DFT results

[r2SCAN meta-GGA] Na4Tl4Al6Si6O24BrF in R3: bulk modulus = 56 GPa
[r2SCAN meta-GGA] monoclinic W2LuKO8: bulk modulus = 105 GPa
[r2SCAN+D4] Y5ZrN4F4 in P2/m: bulk modulus = 122 GPa
[r2SCAN meta-GGA] GaIn6 in #123: bulk modulus = 42 GPa
[r2SCAN meta-GGA] Ti4Hg3CaO12 in #204: bulk modulus = 206 GPa
[r2SCAN meta-GGA] Sr6CBi2 in Fm-3m: bulk modulus = 28 GPa
[r2SCAN+rVV10] orthorhombic GeTe: bulk modulus = 28 GPa; vs experimental value: GeTe (R3m): bulk modulus = 35 GPa (synchrotron powder XRD in a diamond anvil cell)
[r2SCAN meta-GGA] TiSc4O8 in #38: bulk modulus = 153 GPa
[r2SCAN meta-GGA] AlNbZr2 in #63: bulk modulus = 118 GPa
[r2SCAN+U] MoBeO4 in #82: bulk modulus = 7 GPa
[r2SCAN+rVV10] AlMgAsSe in #160: bulk modulus = 63 GPa
[r2SCAN+U] ilmenite-type TaLiO3: bulk modulus = 93 GPa; vs experimental value: TaLiO3 (R3c): bulk modulus = 125.9 GPa (single crystal, 298 K, constant E, Reuss value from measured single-crystal elastic constants)
[r2SCAN meta-GGA] monoclinic ZrO2 in P21/c: bulk modulus = 189 GPa; vs experimental value: bulk modulus = 210 GPa (ZrO2 type, 7-coordinated)
[r2SCAN meta-GGA] TlBa3Cu8Te2Se6 in P4/mmm: bulk modulus = 54 GPa
[r2SCAN meta-GGA] In4CuEu in #63: bulk modulus = 55 GPa
[r2SCAN+rVV10] AuAgAs2Te2 in #9: bulk modulus = 31 GPa